Calculated properties

CdCo₂Ge₂ [P3̄m1, No. 164]
functional: DFT-PBEsol
V/N: 14.7 Å^3/atom

P2Se [P21/m], -0.75% biaxial strain in the (001) plane
functional: HSE06+D3(BJ)
theoretical minimum vertical band gap: 0.874 eV
energy relative to the unstrained structure: 1.243 meV atom⁻¹
average in-plane stress (tensile positive): -1.260 GPa

CuF₂O₂Sr₂ [I4/mmm, No. 139]
functional: DFT-HSE06
remark: without LO-TO splitting
highest optical phonon frequency at Γ: 610 cm^-1

sodium hydrosulfide [I4/m, No. 87]
functional: DFT-r2SCAN
remark: without LO-TO splitting
highest optical phonon frequency at Γ: 2521 cm^-1

Cu2HfAs2 [P-3m1]
functional: WC
V/N: 16.9 Å^3/atom

TiSi3C4 [Amm2]
functional: PBEsol on HSE06 bands + SOC
orientation-averaged electron mobility at 300 K: 649.9 cm2/V·s
μ_n (∥ stress, 300 K): 503.8 cm2/V·s

InGa2AlSb4 [I-4]
functional: DFT-PBEsol
remark: doubtful: the gap is so narrow that the bands may be inverted
hole effective mass m_h* harmonically averaged over directions: 0.047 m_0

BiLaO₆Ra₂ [C2/m, No. 12]
functional: r²SCANh+SOC
theoretical minimum vertical band gap: 3.495 eV

PbMg3SeTe3 [Pmm2]
functional: EV93
m_e*: 0.56 m_0

Ta3MoW4 [P4/mmm]
functional: DFT-PBEsol
density of electronic states g(E) within roughly 0.2 eV on either side of the Fermi level: 0.483 states/eV per atom
Voigt–Reuss–Hill shear modulus: 110.9 GPa
VRH Young's modulus: 293.1 GPa
single-crystal elastic constant C11: 445.4 GPa
single-crystal elastic constant C12: 194.3 GPa
single-crystal elastic constant C13: 185.4 GPa

CaMg₂Sb₂ [P3̄m1, No. 164], ε_biax = +3% in the (0001) plane
functional: HSE06@PBE
theoretical band gap E_g: 1.00 eV

Co3Pt [Pm-3m]
functional: DFT-r2SCAN
density of electronic states g(E) within roughly 0.4 eV on either side of the Fermi level: 0.840 states/eV per atom
spin polarization ratio near the Fermi energy: -73.90 %
largest atomic spin magnetic moment: 2.102 μB

AgAuGa₄In₂La₂ [C2, No. 5], ε_biax = +1.6% in the (001) plane
functional: DFT-PBEsol
frequency of the lowest Γ-point optical mode (negative values denote imaginary frequencies): 43.65 cm^-1

BaSb₂SnZn [Cmc2₁, No. 36], at 3 gigapascals
functional: BEEF-vdW
density of electronic states g(E) within roughly 0.2 eV on either side of the Fermi level: 0.205 states/eV per atom

AsMg₂PSr [P3m1, No. 156], m/n superlattice, m = 1, n = 1
functional: DFT-r2SCAN
V/N: 24.1 Å^3/atom

Rh₃Sb [Pm3̄m, No. 221]
functional: BEEF-vdW
formation energy: -0.27 eV atom⁻¹

WRh2Cu [Fmmm]
functional: DFT-HSE06
V/N: 13.5 Å^3/atom

AgAlMg₂S₄ [I4̄2m, No. 121]
functional: DFT-PBEsol
Debye temperature Θ_D from the average sound velocity: 306.7 K

AsNbP₃Ta [Cm, No. 8]
functional: DFT-HSE06
formation energy: -0.78 eV atom⁻¹

HfLa₂O₅ [Cmcm, No. 63]
functional: DFT-HSE06
theoretical minimum vertical band gap: 5.146 eV

GaIr₂Ta [P4/mmm, No. 123]
functional: BEEF-vdW
V/N: 15.2 Å^3/atom

full-Heusler AuBa₂Sb, ε_biax = +1.5% in the (001) plane
functional: TM
V/N: 34.6 Å^3/atom

Al₂As₃Ga [I4̄m2, No. 119], ε_biax = +2.4% in the (110) plane
functional: HSE12
theoretical band gap E_g: 2.08 eV

Al₅As₄Bi₄Ga₃ [R3m, No. 160]
functional: DFT-PBEsol
bulk modulus B: 53 GPa

Ir₂Nb₃Ta₃ [Pmm2, No. 25]
functional: DFT-r2SCAN
V/N: 17.0 Å^3/atom

AuPt₂Zn₃ [P4/mmm, No. 123], at 4.5 gigapascals
functional: OFR2
density of electronic states g(E) within roughly 0.2 eV on either side of the Fermi level: 0.258 states/eV per atom

Pd₃Ti₂Zn₆Zr [Imm2, No. 44]
functional: N12
V/N: 15.0 Å^3/atom

La₂P [I4₁/amd, No. 141]
functional: MACE-MPA-0 (machine-learned potential)
formation energy: -0.97 eV atom⁻¹

ditantalum silicide [I4/mcm, No. 140]
functional: optB86b-vdW
density of electronic states g(E) within roughly 0.2 eV on either side of the Fermi level: 0.560 states/eV per atom

α-zinc diphosphide [P4₃2₁2, No. 96], -2.25% [001] uniaxial strain, lateral dimensions fixed
functional: HISS
theoretical minimum vertical band gap: 2.416 eV
observed: unstrained ZnP2 (P43212): smallest direct gap 2.46 eV (at an unstated temperature)

GeHgNa₂SSe₃ [Cm, No. 8]
functional: DFT-PBEsol
Debye temperature Θ_D from the average sound velocity: 160.1 K

AgRuZn₂ [P4/mmm, No. 123]
functional: DFT-HSE06
bulk modulus B: 150 GPa